Ta<sub>4</sub>Li<sub>2</sub>O<sub>11</sub> (R-3c) / r2SCAN+rVV10 / formation energy per atom -3.01 eV per atom
NaCl-type baria / r²SCAN / calculated density 5.98 g/cm³ / E<sub>hull</sub> (compound itself excluded from the hull) -511 meV/atom / energy of cohesion 5.20 eV per atom; vs observed: density 6.09 g/cm³ (halite, calculated from molar volume), cohesive energy 983 kJ/mol (298.15 K, enthalpy of atomisation at 298 K)
Sc<sub>5</sub>Sb<sub>4</sub>Te (Immm) / r2SCAN+rVV10 / surface energy of the most stable facet and termination 0.69 J/m2 / work function of the most stable termination of the lowest-energy surface 3.93 eV
MgCd3Te4 (Amm2), Li on Mg's site / the study of a defect (r2SCAN+rVV10, against HSE06's band edges) / ΔH<sub>f</sub> of the defect at E<sub>F</sub> = E<sub>VBM</sub> + E<sub>g</sub>/2 in its most favorable growth limit 0.19 eV
Mg2AgGa3 (Cmcm), (110) surface / r²SCAN / surface energy 0.56 J/m2
Sn<sub>6</sub>Mn<sub>6</sub>Er (P6/mmm) / r²SCAN (remark: 4f moments left out) / largest local moment 3.63 μB / magnetisation μ<sub>0M</sub> 0.00 T / unsigned degree of spin polarisation at E<sub>F</sub> 0.00 % / energy change from FM to the most stable non-FM ordering -4 meV per magnetic atom; vs observed: ordered moment 8.9 μB (hexagonal MgFe6Ge6-type, for Er, 4.2 K, NMR), saturation moment per atom 0.3 μB (4.2 K, high-field free-powder magnetisation)
ErNaP<sub>2</sub>S<sub>6</sub> (P-1) / HSE (remark: 4f levels left out) / computed band gap 3.54 eV
Ag2CdGeS4 (Pmn21) / r2SCANh / net spin moment 0.00 μB per atom
orthorhombic perovskite yttrium orthocobaltite, (1 1 2)-oriented surface, on: cation / r2SCAN+U (remark: with the NH3 split) / energy of adsorption of NH<sub>3</sub> at a metal or metalloid ion site -1.36 eV
Hf3Ru3GeSb2 (P-62m) / r²SCAN / cell volume per atom 17.8 A^3/atom
N<sub>6</sub>SO<sub>2</sub> (C2/c) / r2SCAN+rVV10 / formation energy per atom 0.17 eV per atom
zinc-blende indium monophosphide / r²SCAN / calculated density 4.70 g/cm³ / E<sub>hull</sub> (compound itself excluded from the hull) -281 meV/atom / energy of cohesion 3.27 eV per atom; vs observed: density 4.789 g/cm³ (zincblende), cohesive energy 159 kcal/mol, or 3.45 eV per atom (zincblende)
CuGePS (R3m) / derived from HSE06, and from the study of doping limits (r2SCAN+rVV10, against HSE06's band edges) / width of the Fermi-level window between the doping limits 1.60 eV
Li3V5O10 (P-1) / r2SCAN+U / cell volume per atom 10.1 A^3/atom
AlCd<sub>2</sub>AgS<sub>4</sub> (I-42m) / r2SCAN+rVV10 / minimum anti-site pair energy 0.38 eV
olivine-type Mg<sub>2</sub>GeS<sub>4</sub> / a hybrid's calculation of manganese's light (HSE06 ΔSCF on r2SCAN+U's structure, scaled to measurement) / E<sub>em</sub>(Mn²⁺) 1.692 eV